We ran DFT-PBEsol on InAl$_{3}$N$_{4}$ (#156) (-1.5% (0001) biaxial strain) (remark: without LO-TO splitting) and found that its highest zone-center phonon frequency is 823 cm⁻¹.

When LiAsF$_{4}$ (#12) is calculated with r2SCAN+D3(BJ) (remark: without LO-TO splitting), the highest zone-center phonon frequency is 466 cm⁻¹.

We ran SevenNet-l3i5 (machine-learned potential) on PtCuAl$_{4}$ (#123) (remark: without LO-TO splitting) and found that its highest zone-center phonon frequency is 343 cm⁻¹.

We ran PET-MAD-S 1.6 (machine-learned potential) on NbTi$_{3}$Si$_{4}$ (#47) (remark: without LO-TO splitting) and found that its highest zone-center phonon frequency is 404 cm⁻¹.

When L12 TaRh$_{3}$ is calculated with DFT-PBE (remark: without LO-TO splitting), the highest zone-center phonon frequency is 219 cm⁻¹.

We ran optB88-vdW on L12 FePt$_{3}$ (remark: not the ground state; without LO-TO splitting) and found that its highest zone-center phonon frequency is 176 cm⁻¹.

When V$_{3}$Te$_{4}$ (#176) is calculated with MACE-MPA-0 (machine-learned potential) (remark: doubtful: it relaxed to a cell whose proportions differ from the given one's by over 8%; without LO-TO splitting), the highest zone-center phonon frequency is 211 cm⁻¹.

When Y$_{3}$ScRh$_{4}$ (#229) is calculated with PET-OMat-S (machine-learned potential) (remark: without LO-TO splitting), the highest zone-center phonon frequency is 198 cm⁻¹.

We ran GFN1-xTB (tight binding) on InGaAs$_{2}$ (#156) (remark: without LO-TO splitting) and found that its highest zone-center phonon frequency is 254 cm⁻¹.

When AgPO$_{3}$ (#227) is calculated with DFT (r2SCAN) (remark: without LO-TO splitting), the highest zone-center phonon frequency is 840 cm⁻¹.

When LaYO3 (P3m1) is calculated with PET-MAD-S 1.6 (machine-learned potential) (remark: without LO-TO splitting), the highest zone-center phonon frequency is 483 cm⁻¹.

We ran PET-OMat-S (machine-learned potential) on NaFeAs (#129) (under uniaxial strain of +2% in the [001] direction) (remark: without LO-TO splitting) and found that its highest zone-center phonon frequency is 274 cm⁻¹. In experiments on unstrained NaFeAs (P4/nmm), the highest zone-centre phonon is 281 cm⁻¹ (single crystal, polarised Raman scattering).

We ran DFT-PBE on CsGeClI$_{2}$ (#47) (remark: without LO-TO splitting) and found that its highest zone-center phonon frequency is 137 cm⁻¹.

We ran MACE-MPA-0 (machine-learned potential) on TiTaCu$_{2}$ (#225) (remark: without LO-TO splitting) and found that its highest zone-center phonon frequency is 203 cm⁻¹.

We ran PET-OMat-S (machine-learned potential) on PbZn$_{2}$PAs (#99) (remark: without LO-TO splitting) and found that its highest zone-center phonon frequency is 216 cm⁻¹.

When BaTiO2S (Pmm2) (-0.8% biaxial strain in the (010) plane) is calculated with MACE-MPA-0+D3(BJ) (machine-learned potential) (remark: without LO-TO splitting), the highest zone-center phonon frequency is 703 cm⁻¹.

We ran DFT-PBE on CuAu-ordered InGaSb$_{2}$ (shear strain of +1.8% between the [110] and [001] directions) (remark: without LO-TO splitting) and found that its highest zone-center phonon frequency is 197 cm⁻¹.

We ran DFT-PBEsol on cubic perovskite RbMgF$_{3}$ (remark: without LO-TO splitting) and found that its highest zone-center phonon frequency is 406 cm⁻¹.

We ran rigid-ion Morse (force field) on Zn2SnSiO6 (R3) (remark: without LO-TO splitting) and found that its highest zone-center phonon frequency is 835 cm⁻¹.

We ran SevenNet-l3i5 (machine-learned potential) on In2ScAlO6 (R-3) (remark: without LO-TO splitting) and found that its highest zone-center phonon frequency is 645 cm⁻¹.

We ran SevenNet-0 (machine-learned potential) on NbFe6Si6 (P6/mmm) (remark: without LO-TO splitting) and found that its highest zone-center phonon frequency is 410 cm⁻¹.

When LiCaMg$_{2}$ (#123) is calculated with DFT-PBE (remark: without LO-TO splitting), the highest zone-center phonon frequency is 295 cm⁻¹.

We ran SevenNet-l3i5 (machine-learned potential) on LaYTa2O8 (C2) (remark: without LO-TO splitting) and found that its highest zone-center phonon frequency is 783 cm⁻¹.

We ran DFT-PBEsol on MgHgZnS3 (P3m1) (remark: without LO-TO splitting) and found that its highest zone-center phonon frequency is 363 cm⁻¹.

When BN (Fmm2) (-1.2% uniaxial strain along [100]) is calculated with DFT (LDA) (remark: without LO-TO splitting), the highest zone-center phonon frequency is 1429 cm⁻¹. In the lab, unstrained BN (hexagonal, AA' stacking, P63/mmc) shows a highest zone-centre phonon of 1367 cm⁻¹ (infrared spectroscopy).

We ran PET-OMAD-S (machine-learned potential) on Pt2SnSi (Pmn21) (remark: without LO-TO splitting) and found that its highest zone-center phonon frequency is 377 cm⁻¹.

We ran DFT-PBE on InAl2Sb3 (I-4m2) (remark: without LO-TO splitting) and found that its highest zone-center phonon frequency is 317 cm⁻¹.

When Nb$_{6}$CN$_{2}$ (#149) is calculated with SevenNet-0 (machine-learned potential) (remark: without LO-TO splitting), the highest zone-center phonon frequency is 551 cm⁻¹.

We ran PBE+D3 on a 2D sheet of GeC (uniaxial strain of +1.6% parallel to the shortest primitive vector, no Poisson relaxation) (remark: without LO-TO splitting) and found that its highest zone-center phonon frequency is 802 cm⁻¹.

We ran rVV10 on TaWS$_{4}$ (#187) (remark: without LO-TO splitting) and found that its highest zone-center phonon frequency is 398 cm⁻¹.

When Bi$_{3}$Te$_{2}$O (#164) is calculated with PBE+D3(BJ) (remark: without LO-TO splitting), the highest zone-center phonon frequency is 284 cm⁻¹.

We ran DFT (r2SCAN) on CdHg3STe3 (Pmm2) (remark: without LO-TO splitting) and found that its highest zone-center phonon frequency is 228 cm⁻¹.